crystal, space group, system, method, remark, result, experiment
Bi2S2Se, Immm, -, HSEsol, -, calculated smallest direct gap 1.366 eV, -
Au4Ti, I4/m, (110)-plane biaxial strain: +1.6%, EAM (force field), -, volume 17.5 Å³/atom, -
ISbZn, Cmcm, -, rVV10, doubtful: two programs disagree under rVV10, lowest optical phonon at the zone centre (negative if imaginary) 16.47 cm⁻¹, -
O3Sr, Aea2, at a pressure of 15 GPa, r2SCAN, -, volume 12.1 Å³/atom, -
Ag2F4Zn, I-4, -, HISS+SOC, -, elastic constant C13 22.36 GPa; elastic constant C33 33.76 GPa; elastic constant C44 4.02 GPa; Poisson's ratio (Hill average) 0.447, -
AsIn3PSb, Imm2, -, PBEsol, -, bulk modulus 54 GPa, -
BaSr3Ca4Sb4, Amm2, -, PET-OMat-S (machine-learned potential), -, shear modulus (Hill average) 22.15 GPa; Young's modulus (Hill average) 53.60 GPa; highest zone-centre vibration of the computed cell 217.3 cm⁻¹; energy of mixing from SrCaSb and BaCaSb in the I4/mmm structure 5.196 meV/atom; Poisson's ratio (Hill average) 0.210; longitudinal speed of sound in a polycrystal 3.864 km/s, -
Mg2As2O7, C2/m, at 15 GPa, r2SCAN, -, volume 10.6 Å³/atom, Mg2As2O7 (C2/m) at ambient pressure: volume = 11.77 Å³/atom (diffraction)
AgKPRb, P2_1/m, -, LDA, -, mean electron mass 0.31 m_e, -
Cs4Cu2AuAg, Pmm2, -, PBEsol, -, highest zone-centre vibration of the computed cell 230.5 cm⁻¹, -
Y2LiSn, P4/mmm, -, HSE06, -, volume 25.6 Å³/atom, -
NiPt2Ta, I4/mmm, -, EAM (force field), doubtful: it relaxed to a cell whose proportions differ from the given one's by over 8%, elastic constant C44 73.61 GPa; Poisson's ratio (Hill average) 0.391; longitudinal speed of sound in a polycrystal 3.931 km/s; transverse speed of sound in a polycrystal 1.661 km/s; elastic Debye temperature 229.6 K, -
Cd4Se3Te, Pm, -, r2SCAN, -, energy of formation -0.70 eV/atom, -
PtTa, P4/nmm, -, r2SCAN, -, lattice constant a 3.345 Å; lattice constant c 5.970 Å; density 18.69 g/cm³; mean distance to the nearest neighbour 2.691 Å, -
Hf2In3Mg6Zr, C2/m, at a pressure of 8 GPa, r2SCAN, -, lowest optical phonon at the zone centre (negative if imaginary) 84.77 cm⁻¹, -
Pd2AgZn, Fm-3m, at 16 GPa, HSE06, without LO-TO splitting, top optical phonon 233 cm-1, -
AgBO4Zn2, I-42m, -, PBEsol, without LO-TO splitting, top optical phonon 872 cm-1, -
geikielite (magnesium titanate), -, -, r2SCAN+D3(BJ)-ATM, -, calculated band gap 4.06 eV, band gap = 3.7 eV (geikielite)
Ge2Y, P6/mmm, at the lattice parameters of YSi2, PET-OMat-S (machine-learned potential), -, lowest optical phonon at the zone centre (negative if imaginary) -64.65 cm⁻¹, -
MgNb2Ni3, P4/mmm, +1.6% biaxial strain in the (001) plane, HSEsol, -, lowest optical phonon at the zone centre (negative if imaginary) 95.64 cm⁻¹, -
C5Si3TiW, P3m1, uniaxial strain ε = -2.4% along [11-20], PBEsol, -, volume 11.2 Å³/atom, -
CuHLi, P4/mmm, -, r2SCAN, doubtful, lattice constant c 4.134 Å, -
CaCoSn, P4/nmm, -, LDA, -, net moment 0.23 μB/atom, -
Pd2Ta5, I4/mmm, -, LAK, -, density of states within about 0.2 eV of the Fermi level 0.786 states/eV per atom, -